DFT results

At the r2SCAN+rVV10 level, cubic antiperovskite Na₃OI shows a volumetric mass density of 3.52 g/cm³, a decomposition energy (negative if stable) of -3 meV atom⁻¹ and a cohesion energy of 2.98 eV per atom.
According to r2SCAN+rVV10, thallium cadmium chloride (TlCdCl₃) [Pnma, orthorhombic] has a total magnetic moment per atom of 0.00 Bohr magnetons per atom.
At the HSE (33% exact exchange) defect energies in mass action level, ZnTe doped to 10^16 cm⁻³ with lithium, grown at 560 °C in 10^−1 bar of hydrogen with the anion chemical potential a fraction 1 of the way from the anion-poor to the anion-rich limit, and subsequently annealed at 500 °C (remark: an upper limit) shows a log10 of the compensating charge concentration in cm⁻³ of 12.
According to r²SCAN, Ba₂ScAlSiO₇ [P2₁/m, monoclinic] has a ΔH_f of -3.36 eV per atom.
At the rev-vdW-DF2 level, YOBr [P4/nmm] shows a ΔH_f of -3.08 eV per atom.
According to r²SCAN, Pt₃Ga₇ [Im3̄m, cubic] has a volumetric mass density of 10.47 g/cm³, a decomposition energy (negative if stable) of 9 meV atom⁻¹, a cohesion energy of 4.25 eV per atom and a N(E_F) of 0.23 per eV per atom.
At the PBE level, PrMg₂ [Fd3̄m, cubic] shows a volume of 27.6 Å³ per atom. In experiments on it, the volume is 27.33 Å³/atom (diffraction).
At the r2SCAN+rVV10 level, LaBiOSe2 [P4/nmm] shows an exfoliation energy of 33.9 meV/Å^2 and a non-dispersion part of the exfoliation energy of 17.5 meV/Å^2.
According to PBE, a (103)-oriented BaSc₂Ga₂ surface [I4/mmm, tetragonal] has a WF of 2.95 eV.
At the r2SCAN+rVV10 level, V₃AlH [Pm3̄m, cubic] shows a volume of 11.2 Å³ per atom.
At the PBEsol level, beryllium silicate (Be₂SiO₄) [I4̄2d, tetragonal] shows a volumetric mass density of 3.21 g/cm³. In the lab, Be2SiO4 (phenakite, R-3) shows a density of 3 g/cm³ (natural, approximate).
At the HSE06, with the vacuum from r2SCAN+rVV10 level, a (001)-oriented BeGa₂As₂I₂ surface [P4̄2₁m, tetragonal] shows a HSE06 ionization potential of 5.61 eV and an electron affinity χ calculated with HSE06 of 3.18 eV.